DFT results

Calculations on fluorite TiO2 (space group Fm-3m) with DFT-PBEsol yield a computed bandgap energy of 1.09 eV. In experiments on TiO2 (phase not stated), the band gap is 3.04 eV.
Calculations on tetragonal CaAl2ZrO6 (space group P4/mmm) (using the SrAl2ZrO6 cell parameters) with DFT-PBE yield a computed bandgap energy of 1.73 eV.
Calculations on orthorhombic ZrHf3Si8 (space group C222) with DFT-PBEsol yield a computed bandgap energy of 0.00 eV.
Calculations on CsRbIn2BrCl5 (space group Imm2) with HSE06@PBE yield a computed bandgap energy of 1.68 eV.
With DFT-PBE, we obtain for hexagonal TaNb5C6 (space group P-6) (+2% isotropic strain within the (0001) plane) a computed bandgap energy of 0.00 eV.
With DFT-PBE, we obtain for L12 PtNi3 (pressure: 8 GPa) a computed bandgap energy of 0.00 eV.
Calculations on monoclinic scandium tantalate (space group P21) (under uniaxial strain of +1% in the [100] direction) with rev-vdW-DF2 yield a computed bandgap energy of 3.17 eV.
Calculations on diopside (calcium magnesium metasilicate) (space group C2/c) (+2% biaxial strain in (001), no Poisson relaxation) with mBJ yield a computed bandgap energy of 7.12 eV.
Calculations on hexagonal Au2AlSn (space group P-6m2) (under uniaxial strain of -1.5% in the [0001] direction) with revPBE yield a computed bandgap energy of 0.00 eV.
With DFT-PBE, we obtain for monoclinic In2GaAl3N6 (space group Cm) (-1.5% isotropic strain within the (001) plane) a computed bandgap energy of 1.43 eV.
With DFT-PBE, we obtain for rhombohedral Ca2AsF (space group R-3m) a computed bandgap energy of 0.85 eV.
Calculations on tetragonal scandium niobate (space group P-4m2) (pressure: 10 GPa) with GW (G0W0@PBE) yield a computed bandgap energy of 2.94 eV. Experimentally, ScNbO4 (monoclinic wolframite-type, P2/c) at ambient pressure has a band gap of 4.8 eV (powder, UV-vis diffuse reflectance).
With PBE0@PBE, we obtain for anatase-type zirconia (space group I41/amd) (under uniaxial strain of -0.75% in the [001] direction) a computed bandgap energy of 6.58 eV. When unstrained ZrO2 (phase not stated) is measured, the band gap is 5.8 eV.
Calculations on tetragonal Bi2LuAlO6 (space group P4/mmm) with DFT-PBE (remark: doubtful: the gap is so narrow that the bands may be crossed or inverted) yield a computed bandgap energy of 0.10 eV.
With HSE06@PBE, we obtain for CaZnC2O6 (space group R-3) a computed bandgap energy of 6.19 eV.
Calculations on trigonal GaAlN2 (space group P3m1) with GW (G0W0@LDA) yield a computed bandgap energy of 4.37 eV.
Calculations on Ta2CrN3 (space group P-62m) (at 6 GPa) with LAK yield a computed bandgap energy of 0.00 eV.
Calculations on rock-salt lead selenide (space group Fm-3m) with vdW-DF-cx yield a computed bandgap energy of 0.46 eV. In experiments on it, the band gap is 0.26 eV (rocksalt, direct).
With PBEsol0, we obtain for rhombohedral Mg2SnSiO6 (space group R3) a computed bandgap energy of 5.77 eV.
Calculations on rhombohedral SrCdF4 (space group R-3m) (pressure: 12 GPa) with PBE0@PBE yield a computed bandgap energy of 7.52 eV.
Calculations on willemite-II silicon nitride (-3% isotropic strain within the (110) plane) with DFT-PBEsol yield a computed bandgap energy of 3.69 eV. In experiments on unstrained Si3N4 (amorphous), the band gap is 5.0 eV (stoichiometric).
With rSCAN, we obtain for monoclinic TaTi3Si3Ge (space group Pm) a computed bandgap energy of 0.00 eV.
With LAK, we obtain for monoclinic CrTiCN (space group Cm) a computed bandgap energy of 0.00 eV.
Calculations on hexagonal ZrSiC2 (space group P63mc) with AM05 yield a computed bandgap energy of 0.65 eV.
With DFT-PBE, we obtain for Pt2GeSi (space group Pmn21) (+3% biaxial strain in the (001) plane) a computed bandgap energy of 0.00 eV.
With HSE06@PBE, we obtain for monoclinic WMoO6 (space group P21/m) (ordered P21/m structure with 0% unlike-atom pairs) a computed bandgap energy of 2.63 eV.
With DFT (LDA), we obtain for a free-standing 2D crystal of NbW2S6 (uniaxial strain εxx = -2.4%, x ∥ shortest lattice vector) a computed bandgap energy of 0.00 eV.
Calculations on rhombohedral Ti4CrC5 (space group R-3m) (-1.5% isotropic strain within the (0001) plane) with DFT (LDA) yield a computed bandgap energy of 0.00 eV.
With HSE06@PBE, we obtain for orthorhombic Pb2ZrSnO6 (space group Pmm2) (+1% biaxial strain in (001), no Poisson relaxation) a computed bandgap energy of 3.33 eV.
Calculations on orthorhombic potassium metaantimonate (space group Pnma) with DFT-PBEsol yield a computed bandgap energy of 0.15 eV.
With GW (G0W0@PBE), we obtain for Cs2NaSbCl6 double perovskite (space group Fm-3m) a computed bandgap energy of 4.87 eV.
With DFT-PBEsol, we obtain for monoclinic CrPdOSe (space group Pm) (uniaxial strain ∥ [100]: +3%, transverse dimensions constant) a computed bandgap energy of 0.00 eV.